SnMgO2 in I4mm, no. 107, +1% biaxial strain parallel to (100) by HSE06+BSE => n_BSE(589 nm) 2.347
AlIn2LiCl6 in Fm-3m, no. 225 by HSE06+BSE => n_BSE(589 nm) 2.292
AlN, applied [0001]–[11-20] shear of +3.38% by HSE06+BSE => n_BSE(589 nm) 2.212 [measured: unstrained AlN (P63mc): refractive index = 2.15 (infrared)]
HgF in I4/mmm, no. 139 by HSE06+BSE => n_BSE(589 nm) 2.566
gamma-Ge3N4 in Fd-3m by HSE06+BSE => n_BSE(589 nm) 2.556 [measured: refractive index = 2.4 (Brillouin scattering combined with laser ultrasonics)]
Zn2GaAl3O8 in R-3m, +2.4% biaxial strain in the (0001) plane by HSE06+BSE => n_BSE(589 nm) 1.902
wurtzite BeTe, -1.2% biaxial strain parallel to (0001) by HSE06+BSE => n_BSE(589 nm) 2.955 [measured: unstrained BeTe (F-43m): refractive index = 2.65 (at 589 nm)]
MgO in Fm-3m by HSE06+BSE => n_BSE(589 nm) 1.853 [measured: refractive index = 1.71 (at 2000 nm)]
GeSiO4 in Cmmm, no. 65, +1% biaxial strain parallel to (001) by HSE06+BSE => n_BSE(589 nm) 1.958
akimotoite (MgSiO3) in R-3, no. 148, applied [11-20]–[0001] shear of +2.25% by HSE06+BSE => n_BSE(589 nm) 1.790 [measured: unstrained MgSiO3 (clinoenstatite): refractive index = 1.66 (at 589 nm, single listed index)]
rock-salt MgSe in Fm-3m by G0W0+BSE => n_BSE(589 nm) 2.761 [measured: refractive index = 2.44 (rock salt, at 589 nm)]
CsInO2 in R-3m by HSE06+BSE => n_BSE(589 nm) 2.159
CaSr2B2O6 in C2/m, no. 12 by HSE06+BSE => n_BSE(589 nm) 1.857
BeMgO2 in Pmc2_1, no. 26 by HSE06+BSE => n_BSE(589 nm) 1.783
BiScO3 in Cc, no. 9 by HSE06+BSE => n_BSE(589 nm) 2.553
CdZnBe2Se4 in Pm, no. 6 by HSE06+BSE => n_BSE(589 nm) 2.797